We ran r²SCAN+rVV10 on LaCdAsTe (P-3m1) and found that its total magnetic moment per atom is 0.00 Bohr magnetons per atom.

We ran PBEsol on tetragonal Ta₂La₂O₇Cl₂ (P4₂/m, no. 84) and found that its modulus of rigidity (G) is 38 GPa and its elastic modulus is 98 GPa.

In experiments on WSi2 (I4/mmm), the work function is 4.62 eV. When the (101) surface of WSi2 (Cccm) is calculated with r2SCAN, the vacuum work function is 4.54 eV.

We ran r2SCAN on the (100) face of tetragonal SnInScBa₂O₃ (P4/nmm, no. 129) and found that its E_surf is 0.53 J/m2.

We ran r2SCAN on trigonal ZrBaTeO₆ (P312, no. 149) and found that its theoretical density is 5.15 g cm⁻³, its decomposition energy ΔE_d (compound minus competing phases) is 13 meV/atom and its E_coh is 5.53 eV/atom.

When cubic CuRuY₂ (Fm3̄m, no. 225) is calculated with r2SCAN, the mean atomic volume is 20.1 A^3/atom.

When the (0001) face of trigonal RuTc₃O (P3̄m1, no. 164) is calculated with r2SCAN, the vacuum work function is 7.24 eV.

We ran HSE06 on triclinic AlAgGeS₄ (P1, no. 1) and found that its computed direct gap E_g^dir is 3.15 eV, its bandgap calculated with spin–orbit coupling (SOC) is 3.04 eV, its theoretical density is 3.37 g cm⁻³ and its decomposition energy ΔE_d (compound minus competing phases) is 22 meV/atom.

When orthorhombic Cu₃Y₄Ca₈O₆N₆ (Immm, no. 71) is calculated with r2SCAN, the mean atomic volume is 14.4 A^3/atom.

We ran r²SCAN+rVV10 on As2S9 (C2221) and found that its theoretical density is 2.48 g cm⁻³, its decomposition energy ΔE_d (compound minus competing phases) is 72 meV/atom and its E_coh is 3.08 eV/atom.

We ran r2SCAN on a neutral Pt vacancy (V_Pt) in cubic AlPtNb (F4̄3m, no. 216) (Pt-rich conditions) and found that its energy of formation is 5.12 eV.

We ran HSE06 on LiHgAl3Si3O12 (P-1) and found that its computed energy band gap is 4.86 eV.

When a Cl interstitial (Clᵢ) in tetragonal Lu₂Ge₂O₇ (lutetium pyrogermanate) (P4₁2₁2, no. 92) is calculated with the study of a defect (r²SCAN, against HSE06's band edges), the E_form (mid-gap Fermi level, growth conditions favoring the defect) is 3.82 eV and the chlorine interstitial defect formation energy relative to the pure element, with the Fermi level at midgap is 2.62 eV.

When tetragonal InSbO₄ (indium antimonate) (I4₁md, no. 109) is calculated with r2SCAN, the modulus of rigidity (G) is 75 GPa and the elastic modulus is 199 GPa.

We ran r²SCAN+U on orthorhombic TaTiCrO₆ (Cmm2, no. 35) and found that its computed direct gap E_g^dir is 1.65 eV.

When the (010) face of triclinic Zr₁₀Lu₁₂GeSiO₄₂ (P1, no. 1) is calculated with r2SCAN, the E_surf is 1.31 J/m2.

We ran r2SCAN on the (010) face of monoclinic Ba₂CBi (Cc, no. 9) and found that its molecular NH₃ adsorption energy (DFT, r2SCAN) is -0.75 eV.

We ran r2SCAN on rhombohedral Pb₂Hf₂B (R3̄m, no. 166) and found that its total magnetic moment per atom is 0.00 Bohr magnetons per atom.

We ran r2SCAN on monoclinic KTe₄ (P2₁/c, no. 14) and found that its theoretical density is 4.66 g cm⁻³, its decomposition energy ΔE_d (compound minus competing phases) is 21 meV/atom and its E_coh is 2.41 eV/atom.

We ran r²SCAN0 on rhombohedral In₈Sc₇AcF₄₈ (R3̄, no. 148) and found that its computed energy band gap is 9.43 eV.

We ran r²SCAN+U on triclinic Ce₃P₄O₁₆ (P1̄, no. 2) and found that its theoretical density is 4.65 g cm⁻³ and its decomposition energy ΔE_d (compound minus competing phases) is 21 meV/atom.

When Bi3SbS6 (P21/m) is calculated with r²SCAN+rVV10, the modulus of rigidity (G) is 11.6 GPa and the elastic modulus is 31.2 GPa.

We ran r2SCAN on the (102) surface of LaAuO (P4/nmm) and found that its E_surf is 0.71 J/m2.

We ran r2SCAN on orthorhombic Zn₂Zr₃Si₃ (Pmma, no. 51) and found that its theoretical density is 5.98 g cm⁻³, its decomposition energy ΔE_d (compound minus competing phases) is 72 meV/atom, its E_coh is 4.92 eV/atom and its D(E_F) is 0.33 per eV per atom.

When monoclinic Pd₂BaGeSi (Cc, no. 9) is calculated with r2SCAN, the total magnetic moment per atom is 0.00 Bohr magnetons per atom.

When the (12̄1) face of triclinic In₃IrB₄O₁₂ (P1̄, no. 2) (on: cation) is calculated with r2SCAN, the CO adsorption energy (ΔE_ads) at a cationic metal or metalloid center is -3.15 eV, the H₂O adsorption energy (ΔE_ads) at a cationic metal or metalloid center is -1.94 eV and the adsorption energy difference (CO minus H₂O) at a metal or metalloid cation site is -1.22 eV.

We ran LDA on the (310) face of tetragonal Ni₄ZrGe₂ (P4₂/mnm, no. 136) (spin-unpolarized) and found that its vacuum work function is 4.59 eV.

We ran HSE06 on rhombohedral Al₂Ba₃Te₆ (R3̄c, no. 167) and found that its E_form is -1.31 eV/atom.

When HfZr3Fe6Al2 (P3m1) is calculated with r2SCAN, the average formation energy E_f for a vacancy set is 2.86 eV.

We ran r²SCAN+rVV10 on the (001) face of monoclinic Ta₂Y₅O₁₂ (C2/m, no. 12) and found that its E_surf is 1.42 J/m2.

We ran r²SCAN+rVV10 on orthorhombic InMoNbB₂ (Immm, no. 71) and found that its E_form is -0.54 eV/atom.

Experimentally, Ba2MgWO6 (Fm-3m) has a volume of 13.32 Å³/atom (diffraction). We ran r2SCAN on cubic double perovskite barium magnesium tungstate and found that its mean atomic volume is 13.3 A^3/atom.